Calculated properties

Q: What does BEEF-vdW give for Zr4C2PSe (P-6m2) (on the lattice of Ti4C2PSe)?
A: The calculated band gap is 0.00 eV.

Task: estimate the PBEsol result for Sc2TaMn2 (Cmmm) (remark: without LO-TO splitting).
Answer: highest zone-center phonon frequency 256 cm⁻¹

Task: estimate the PET-OMat-S (machine-learned potential) result for 1T-PdSe2 (+2% uniaxial strain parallel to [1-100]).
Answer: volume 20.9 Å³ per atom
Experiment gives unstrained PdSe2 (Pbca) a volume of 21.20 Å³/atom (diffraction).

Q: What does SevenNet-l3i5 (machine-learned potential) give for LiRuBi2O6 (R3) (remark: not the ground state)?
A: The volume is 13.2 Å³ per atom.

Task: estimate the r2SCAN result for Cs2NbBr6 (C2/m) (same cell size and shape as Tl2NbBr6).
Answer: calculated band gap 0.00 eV

Q: What does r2SCAN give for W3TaS6Se2 (P3m1)?
A: The density of states within about 0.4 eV of the Fermi level is 0.179 states/eV per atom.

Q: What does GFN1-xTB (tight binding) give for NbMo3SSe7 (Pm) (remark: doubtful: it relaxed to a cell whose proportions differ from the given one's by over 8%)?
A: The density of states within about 0.4 eV of the Fermi level is 0.369 states/eV per atom.

Q: What does HSE06 give for BaZnSb2 (P4/nmm) (+1.6% biaxial strain parallel to (001)) (remark: doubtful)?
A: The density of states within about 0.2 eV of the Fermi level is 0.107 states/eV per atom.

Task: estimate the PBEsol result for Fe6CoSi (P4/mmm) (+0.5% biaxial strain parallel to (110)).
Answer: strain normal to the (110) plane -0.622 %

Task: estimate the MS-B86bl result for UFeAs2 (P4/nmm).
Answer: net magnetic moment 0.16 μB per atom

Task: estimate the PET-OMat-S (machine-learned potential) result for AlBiTe (Pnma) (remark: doubtful: it relaxed to a cell whose proportions differ from the given one's by over 8%).
Answer: shear modulus (Hill average) 14.84 GPa, Young's modulus (Hill average) 35.59 GPa, Poisson's ratio (Hill average) 0.199, longitudinal speed of sound in a polycrystal 2.575 km/s, transverse speed of sound in a polycrystal 1.578 km/s and elastic Debye temperature 160.5 K

Q: What does LDA give for VCo3 (Pm-3m) (+1% biaxial strain in the (111) plane)?
A: The volume is 10.3 Å³ per atom.
In experiments on unstrained VCo3 (P6/mmm), the volume is 11.21 Å³/atom (diffraction).